Simulation summary

r²SCAN gives Rb$_{4}$KNaSb$_{2}$ (rubidium potassium sodium antimonide) (P$\bar{6}$m2) an average volume per atom of 44.4 Å³/atom. HSE gives LaAu$_{6}$Si$_{2}$ (lanthanum gold silicide) (P4/mmm) an enthalpy of formation of -0.40 eV/atom. WC predicts that AgScS$_{2}$ (silver scandium sulfide) (P3m1) has a theoretical E$_{g}$^dir of 1.861 eV. PET-OMat-S (machine-learned potential) predicts that intermetallic WPtNi$_{6}$ (P4/mmm) has a C$_{44}$ of 118.8 GPa, a VRH Poisson's ratio of 0.317, a polycrystalline P-wave velocity of 5.138 km s⁻¹, a S-wave velocity of the polycrystalline material of 2.658 km s⁻¹ and a θ$_{D}$^el of 386.9 K. HSE gives CuPN$_{2}$ (I$\bar{4}$2d) a theoretical E$_{g}$^dir of 3.759 eV and a median energy of optical transitions of 10.14 eV. GGA-PBEsol predicts that Li2PbGeSe4 (I-42m) has a frequency of the lowest Γ-point optical mode (negative values denote imaginary frequencies) of 18.59 cm^-1, an average ε$_{∞}$ of 9.981 and an orientationally averaged refractive index in the long-wavelength limit of 3.159. GGA-PBEsol gives Pb$_{2}$Cd$_{2}$SnS$_{5}$ (lead cadmium tin sulfide) (I4mm) (-0.5% biaxial strain in the (110) plane) a strain energy of 0.643 meV atom⁻¹ and a mean biaxial stress (tension positive) of -0.754 GPa. GGA-PBEsol predicts that RbZn$_{2}$Br$_{5}$ (rubidium zinc bromide) (C2) has a compression modulus of 9 GPa. LDA gives GaAl$_{5}$As$_{6}$ (gallium aluminum arsenide) (Pmm2) (+2.4% biaxial strain in the (001) plane, other dimensions held) a theoretical E$_{g}$^dir of 1.206 eV. rSCAN predicts that milotaite (PdSbSe) has an electronic DOS in a window of about ±0.4 eV centered on the Fermi energy of 0.399 states/eV per atom. PBEsol+SOC gives UIr (P21/c) (+3% uniaxial strain along [010]) (remark: doubtful) an electronic DOS in a window of about ±0.4 eV centered on the Fermi energy of 2.400 states/eV per atom, a largest single-site spin moment (m$_{max}$) of 0.914 Bohr magnetons and a maximum absolute site-resolved orbital moment m$_{orb}$ of 0.958 Bohr magnetons. When unstrained UIr (P21/c) is measured, the ordered moment is 0.6 μB (for U). r²SCAN gives intermetallic U$_{2}$Nb (P6/mmm) an electronic DOS in a window of about ±0.2 eV centered on the Fermi energy of 1.411 states/eV per atom and a mean carrier speed at the Fermi energy of 2.408 10⁵ m/s.